{"compound": "MoSe₈W₃", "space_group": "#25", "system": "+3% biaxial strain in the (010) plane", "method": "HSE06@PBE", "computed smallest direct gap [eV]": 1.591}
{"compound": "Al₂SSe", "space_group": "#187", "system": "+0.75% biaxial strain in the (0001) plane", "method": "GW (G0W0@PBE)", "computed smallest direct gap [eV]": 3.391}
{"compound": "Al₂GaInO₆", "space_group": "#146", "method": "PBE+D3(BJ)", "computed smallest direct gap [eV]": 3.419}
{"compound": "Ba₂O₉Sn₃Sr", "space_group": "#65", "method": "HSEsol", "computed smallest direct gap [eV]": 2.384}
{"compound": "H-lanthanum borate", "method": "DFT-HSE06", "computed smallest direct gap [eV]": 6.524}
{"compound": "Cl₂CsK", "space_group": "#166", "system": "at 2 GPa", "method": "PBE0@PBE", "computed smallest direct gap [eV]": 7.414}
{"compound": "InN₈Sc₃Y₄", "space_group": "#10", "system": "+2% uniaxial strain along [001]", "method": "DFT-HSE06", "computed smallest direct gap [eV]": 1.369}
{"compound": "As₃In₆P₂Sb", "space_group": "#157", "method": "DFT-r2SCAN", "computed smallest direct gap [eV]": 0.376}
{"compound": "Br₅IRb₂SnSr", "space_group": "#47", "system": "at 2 GPa", "method": "SCAN", "computed smallest direct gap [eV]": 1.034}
{"compound": "AlAs₃Ga₂", "space_group": "#186", "method": "HSE06@PBE", "computed smallest direct gap [eV]": 1.196}
{"compound": "Bi₂LaLi₃", "space_group": "#164", "system": "-2% biaxial strain in the (0001) plane", "method": "r2SCAN+D3(BJ)-ATM", "computed smallest direct gap [eV]": 0.942}
{"compound": "Janus SnSSe", "space_group": "P3m1", "method": "optB88-vdW", "computed smallest direct gap [eV]": 0.739}
{"compound": "C", "space_group": "Fd-3m", "method": "PBE0", "computed smallest direct gap [eV]": 7.743, "experiment": "smallest direct gap 7.3 eV (diamond)"}
{"compound": "rock-salt TlCl", "space_group": "Fm-3m", "method": "vdW-DF-C09", "computed smallest direct gap [eV]": 2.228, "experiment": "TlCl (CsCl structure, Pm-3m): smallest direct gap 3.41 eV (4.2 K, X6+ to X6-)"}
{"compound": "ZrO2", "space_group": "P42/nmc", "method": "GW (G0W0@LDA)", "computed smallest direct gap [eV]": 5.883, "experiment": "ZrO2 (tetragonal, P42/nmc): smallest direct gap 5.87 eV (film, nanostructure, 5 nm layers in Al2O3 nanolaminate, Al2O3 absorption subtracted, optical transmission and reflection)"}
{"compound": "MoO₁₂W₃", "space_group": "#123", "method": "HSE06@PBE", "computed smallest direct gap [eV]": 1.875}
{"compound": "Cd₂S₄SeZn₃", "space_group": "#160", "method": "DFT (LDA)", "computed smallest direct gap [eV]": 1.042}
{"compound": "beta-germanium nitride", "space_group": "#176", "system": "-2% uniaxial strain along [0001]", "method": "HSE06@PBE", "computed smallest direct gap [eV]": 3.334}
{"compound": "BPO₄ (boron phosphate)", "space_group": "#23", "method": "r2SCAN+D3(BJ)", "computed smallest direct gap [eV]": 6.972}
{"compound": "cubic strontium fluoride", "system": "+0.5% biaxial strain in the (110) plane", "method": "GW (G0W0@PBE)", "computed smallest direct gap [eV]": 10.29}
{"compound": "InO₃Sc", "space_group": "#12", "method": "TPSS", "computed smallest direct gap [eV]": 3.132}
{"compound": "Br₂ClCsPb", "space_group": "#123", "system": "-1% biaxial strain in the (110) plane", "method": "GW (G0W0@PBE)", "computed smallest direct gap [eV]": 2.174, "experiment": "unstrained Br2ClCsPb (alloy, Pnma): band gap 2.59 eV"}
{"compound": "AlLa₂O₆Sc", "space_group": "#148", "method": "WC", "computed smallest direct gap [eV]": 4.513}
{"compound": "ClF₂La₂Sb", "space_group": "#99", "system": "on the lattice of La2AsF2Cl", "method": "DFT-PBE", "remark": "doubtful: the gap is so narrow that the bands may be crossed or inverted", "computed smallest direct gap [eV]": 0.031}